DFT results

PBEsol predicts that the (110) face of zinc-blende CdSe (8.8-Å-thick slab) has an ionization energy of 5.7 eV. In experiments on CdSe (phase not stated), the ionisation energy is 6.62 eV (single crystal, (110) face, 1x1 surface).
PBE+D3(BJ) predicts that VSe₂ [P-3m1] has a magnetic moment of 0.2 μB per atom.
LDA gives the (001) face of β-SbO₂ (11.7-Å-thick slab) a work function of 6.5 eV.
AM05 gives the (001) face of Ni₃Al₄ [C2/m] (13.6-Å-thick slab) a work function of 4.2 eV.
HSE06@PBE gives the (110) face of cubic LiI (4.3-Å-thick slab) a calculated band gap of 4.8 eV. As measured, bulk LiI (Fm-3m) has a band gap of 5.9 eV.
PBEsol gives a titanium-on-indium substitution (Ti_In) in chalcopyrite CuInSe₂ (10% Ti-doped) (remark: doubtful: the moment doesn't fit the electron count, so bands are partly filled on this k-mesh) a net spin moment of the cell of 0.750 μB and a largest spin moment on one atom of 0.533 μB.
GLLB-SC predicts that an atomically thin sheet of ordered W₀.₅Mo₀.₅SSe [Cm] (layer count 1) has a calculated band gap of 2.3 eV. As measured, W0.5Mo0.5SSe (alloy, P63/mmc) has an optical gap of 1.74 eV (nanostructure, UV-Vis absorbance).
AM05 predicts that AlB2-type NbB₂ [P6/mmm] has a density of states within about 0.4 eV of the Fermi level of 0.317 states/eV per atom.
r2SCAN+rVV10 predicts that an atomically thin sheet of PtS₂ [P-3m1] (2-layer stack) has a calculated smallest direct gap of 1.341 eV.
PBE+D3(BJ) predicts that a sheet of Pd3P2S8 [P-3m1] (1 layer) has an electron affinity of 4.6 eV.
MACE-MPA-0 (machine-learned potential) predicts that the (110) face of NbC [F-43m] (5.1-Å-thick slab) has a surface energy of 1.9 J/m². As measured, NbC (Fm-3m) has a mean surface energy of 2.35 J/m².
PBEsol predicts that the (11-20) face of ordered SnS₀.₅Se₀.₅ [R-3m] (6.2-Å-thick slab) has a surface energy of 0.6 J/m².
HSE06@PBE gives the (100) face of CsRbSe [P4/nmm] (5.7-Å-thick slab) an ionization energy of 3.6 eV.
LDA predicts that neutral antisite tin on the germanium sublattice (Sn_Ge) in TiSnGe₂O₈ [Cmmm] (24-atom supercell, elemental reference states) has a formation energy of 0.6 eV.
r2SCAN+D3(BJ) gives an atomically thin sheet of ordered GaTe₀.₂₅Se₀.₂₅S₀.₅ [Cm] (2-layer stack) (remark: doubtful) an ionization energy of 5.8 eV.
PBE+D3(BJ) gives WMoTe4 [Pm] a mean spacing of the layers of 6.712 Å.